With MACE-MPA-0 (machine-learned potential), we obtain for SmY (space group No. 194) (remark: not the ground state) an elastic constant C44 of 23.57 GPa, a Poisson's ratio (Hill average) of 0.242, a longitudinal speed of sound in a polycrystal of 3.514 km/s, a transverse speed of sound in a polycrystal of 2.050 km/s and an elastic Debye temperature of 211.0 K.
With PET-OMAD-S (machine-learned potential), we obtain for HfZrN2 (space group P-6m2) an elastic constant C44 of 140.2 GPa, a Poisson's ratio (Hill average) of 0.239, a longitudinal speed of sound in a polycrystal of 6.369 km/s, a transverse speed of sound in a polycrystal of 3.731 km/s and an elastic Debye temperature of 545.2 K.
With PET-OMat-S (machine-learned potential), we obtain for Nb₂CSi (space group No. 166) an elastic constant C44 of 26.52 GPa, a Poisson's ratio (Hill average) of 0.404, a longitudinal speed of sound in a polycrystal of 5.913 km/s, a transverse speed of sound in a polycrystal of 2.372 km/s and an elastic Debye temperature of 328.8 K.
With LDA, we obtain for YPdSn (space group No. 216) an elastic constant C44 of 23.68 GPa, a Poisson's ratio (Hill average) of 0.363, a longitudinal speed of sound in a polycrystal of 4.287 km/s, a transverse speed of sound in a polycrystal of 1.988 km/s and an elastic Debye temperature of 235.2 K.
With PET-OMat-S+D3(BJ) (machine-learned potential), we obtain for Be2PI (space group P3m1) an elastic constant C44 of 5.88 GPa and a Poisson's ratio (Hill average) of 0.294.
Calculations on InZrCN (space group P4/mmm) with SevenNet-0 (machine-learned potential) yield an elastic constant C44 of 86.29 GPa, a Poisson's ratio (Hill average) of 0.290, a longitudinal speed of sound in a polycrystal of 6.784 km/s, a transverse speed of sound in a polycrystal of 3.692 km/s and an elastic Debye temperature of 522.4 K.
Calculations on beta-Zr₂N₂S with PET-MAD-S 1.6 (machine-learned potential) yield an elastic constant C44 of 52.31 GPa, a Poisson's ratio (Hill average) of 0.341, a longitudinal speed of sound in a polycrystal of 6.531 km/s, a transverse speed of sound in a polycrystal of 3.211 km/s and an elastic Debye temperature of 439.2 K.
Calculations on fcc magnesium with PBE+SOC yield an elastic constant C44 of 24.73 GPa, a Poisson's ratio (Hill average) of 0.300, a longitudinal speed of sound in a polycrystal of 5.786 km/s, a transverse speed of sound in a polycrystal of 3.094 km/s and an elastic Debye temperature of 362.3 K. As measured, Mg (P63/mmc) has a transverse speed of sound of 3050 m/s (mean value). As measured, Mg (hcp, P63/mmc) has a Debye temperature of 330 K (298 K, calorimetric). As measured, Mg (phase not stated) has a Poisson's ratio of 0.279 (80 K) and a longitudinal speed of sound of 5.77 km/s (bulk (plate) velocity).
With PET-MAD-S 1.6 (machine-learned potential), we obtain for SnGeSi₄N₈ (space group No. 160) an elastic constant C44 of 194.2 GPa.
With r²SCAN, we obtain for rock-salt ZrN (space group Fm-3m) an elastic constant C44 of 124.3 GPa, a Poisson's ratio (Hill average) of 0.252, a longitudinal speed of sound in a polycrystal of 8.097 km/s, a transverse speed of sound in a polycrystal of 4.664 km/s and an elastic Debye temperature of 672.2 K. In experiments on it, the C44 is 138 GPa (295 K, neutron scattering), the Poisson's ratio is 0.26 and the Debye temperature is 515 K (calorimetric, heat capacity).
With PET-OMat-S (machine-learned potential), we obtain for RuCoNi (space group No. 107) an elastic constant C44 of 161.2 GPa, a Poisson's ratio (Hill average) of 0.252, a longitudinal speed of sound in a polycrystal of 5.721 km/s, a transverse speed of sound in a polycrystal of 3.295 km/s and an elastic Debye temperature of 478.8 K.
With PBEsol, we obtain for rock-salt tin antimonide an elastic constant C44 of 16.53 GPa, a Poisson's ratio (Hill average) of 0.294, a longitudinal speed of sound in a polycrystal of 3.707 km/s, a transverse speed of sound in a polycrystal of 2.002 km/s and an elastic Debye temperature of 218.9 K. In experiments on SnSb (rhombohedral, incommensurately modulated superlattice, R-3m), the Debye temperature is 208 K (calorimetric, specific heat).
Calculations on Al₄NPAs₂ (space group No. 160) with GFN1-xTB (tight binding) yield an elastic constant C44 of 21.71 GPa.
Calculations on hexagonal close-packed iridium with PET-OMat-S (machine-learned potential) yield an elastic constant C44 of 72.99 GPa, a Poisson's ratio (Hill average) of 0.338, a longitudinal speed of sound in a polycrystal of 4.765 km/s, a transverse speed of sound in a polycrystal of 2.356 km/s and an elastic Debye temperature of 322.4 K. In experiments on Ir (Fm-3m), the longitudinal speed of sound is 5.444 km/s (298 K, quasi-isotropic). In experiments on Ir (fcc), the Debye temperature is 420 K (approximate). In experiments on Ir (fcc, Fm-3m), the Poisson's ratio is 0.262 (298 K, annealed) and the transverse speed of sound is 3050 m/s.
Calculations on PbHgTe2 (space group P4/mmm) with MACE-MPA-0 (machine-learned potential) yield an elastic constant C44 of 9.36 GPa, a Poisson's ratio (Hill average) of 0.327, a longitudinal speed of sound in a polycrystal of 2.523 km/s, a transverse speed of sound in a polycrystal of 1.280 km/s and an elastic Debye temperature of 133.0 K.
With PBEsol, we obtain for Co₃Fe (space group No. 221) an elastic constant C44 of 148.7 GPa and a largest spin moment on one atom of 2.484 μB.
Calculations on YScInN₃ (space group No. 156) with PET-OMat-S (machine-learned potential) yield an elastic constant C44 of 75.20 GPa, a Poisson's ratio (Hill average) of 0.262, a longitudinal speed of sound in a polycrystal of 6.797 km/s, a transverse speed of sound in a polycrystal of 3.858 km/s and an elastic Debye temperature of 542.0 K.
With MACE-MPA-0 (machine-learned potential), we obtain for CoNiSi2P2 (space group R3m) an elastic constant C44 of 21.64 GPa.
Calculations on AlMoN₂ (space group No. 164) with PET-OMat-S (machine-learned potential) yield an elastic constant C44 of 199.5 GPa, a Poisson's ratio (Hill average) of 0.221, a longitudinal speed of sound in a polycrystal of 9.076 km/s, a transverse speed of sound in a polycrystal of 5.435 km/s and an elastic Debye temperature of 851.0 K.
Calculations on In₂GaAlSe₆ (space group No. 187) with SevenNet-0 (machine-learned potential) yield an elastic constant C44 of 17.94 GPa and a Poisson's ratio (Hill average) of 0.446.
Calculations on SnGe₁₁ (space group No. 156) with PET-OMAD-S (machine-learned potential) yield an elastic constant C44 of 30.11 GPa.
With PET-OMAD-S (machine-learned potential), we obtain for Ti4S7Se (space group R3m) an elastic constant C44 of 28.22 GPa.
Calculations on NaAgCl2 (space group P3m1) with MACE-MPA-0 (machine-learned potential) yield an elastic constant C44 of 3.56 GPa.
With PET-MAD-S 1.6 (machine-learned potential), we obtain for CdPbP₂ (space group No. 160) an elastic constant C44 of 19.00 GPa, a Poisson's ratio (Hill average) of 0.325, a longitudinal speed of sound in a polycrystal of 3.753 km/s, a transverse speed of sound in a polycrystal of 1.913 km/s and an elastic Debye temperature of 212.3 K.